[PBEsol] Cu2Rh3Al5 in P4/mmm: E_form = -0.7 eV atom⁻¹
[optB86b-vdW] CdMg5S5Se in P3m1: E_form = -1.4 eV atom⁻¹
[BLYP] Pt5Ag in Cmmm: E_form = 0.0 eV atom⁻¹
[r²SCAN+D3(BJ)] Ba3Al2WO9 in P-3m1: E_form = -3.1 eV atom⁻¹
[HSE06] TiV2C2 in R-3m: E_form = -0.8 eV atom⁻¹
[r2SCAN] InGa3P2As2 in Amm2: E_form = -0.4 eV atom⁻¹
[HSE06] NaSbTe2 in P4mm: E_form = -0.5 eV atom⁻¹
[HSE06] TiPdGe in P-62m: E_form = -0.8 eV atom⁻¹
[MACE-MPA-0 (machine-learned potential)] Sc4SnN2Se in P-6m2: E_form = -1.5 eV atom⁻¹
[r2SCAN] Cs2SnCl2Br2 in I4/mmm: E_form = -1.7 eV atom⁻¹
[r²SCAN-L] Hf2SnS4Te2 in Cm (remark: doubtful: it includes the strain energy of another functional's geometry): E_form = -1.1 eV atom⁻¹
[PBEsol] ZrIrGa5 in P4/mmm: E_form = -0.5 eV atom⁻¹
[optB86b-vdW] SnZr2S2Se4 in C2 (remark: doubtful: it includes the strain energy of another functional's geometry): E_form = -1.1 eV atom⁻¹
[revTPSS] Ti2P in P-62m: E_form = -1.2 eV atom⁻¹
[SG4] TaRuGe in P-6m2: E_form = -0.4 eV atom⁻¹
[HSE06] Au2CuPS4 in I-4 (remark: doubtful: it includes the strain energy of another functional's geometry): E_form = -0.1 eV atom⁻¹
[SCAN+rVV10] Zr2PdNi3In2 in P-4m2 (remark: doubtful: it includes the strain energy of another functional's geometry): E_form = -0.5 eV atom⁻¹
[r2SCAN] cubic TiS2 in Fd-3m: E_form = -1.5 eV atom⁻¹ [experiment: TiS2 (P-3m1): formation enthalpy -426.9 kJ/mol (powder, combustion calorimetry)]
[MACE-MPA-0+D3(BJ) (machine-learned potential)] MgZn2O3 in Cc: E_form = -2.0 eV atom⁻¹
[PBEsol] Y3ZnHgIn in I4/mmm: E_form = -0.5 eV atom⁻¹
[r²SCAN-L] Hf2AlN MAX phase: E_form = -1.2 eV atom⁻¹
[HSE06] Hf4N2AsSb in P-6m2: E_form = -1.2 eV atom⁻¹
[r2SCAN] Ge7SSe5Te in R3m (remark: doubtful: it relaxed to a cell whose proportions differ from the given one's by over 8%): E_form = -0.1 eV atom⁻¹
[PBEsol] Cd2Hg2ZnSe5 in Imm2: E_form = -0.4 eV atom⁻¹
[BEEF-vdW] MgSc2Ta in Cmmm: E_form = 0.1 eV atom⁻¹
[SevenNet-0+D3(BJ) (machine-learned potential)] K3Cl2Br in P-3m1: E_form = -2.1 eV atom⁻¹
[PBEsol] CdZnGeO4 in Pmc21: E_form = -1.3 eV atom⁻¹
[BEEF-vdW] CaMgAgAuZn in C2221: E_form = -0.4 eV atom⁻¹
[PBEsol] La2Ge2Se in R-3m: E_form = -1.3 eV atom⁻¹
[OFR2] Ir7Ga in Fm-3m (remark: doubtful: it includes the strain energy of another functional's geometry): E_form = -0.1 eV atom⁻¹
[MACE-MPA-0 (machine-learned potential)] Sr4SiGeO8 in F222: E_form = -2.9 eV atom⁻¹
[PBEsol] AgCd2InSe4 in I-42m: E_form = -0.5 eV atom⁻¹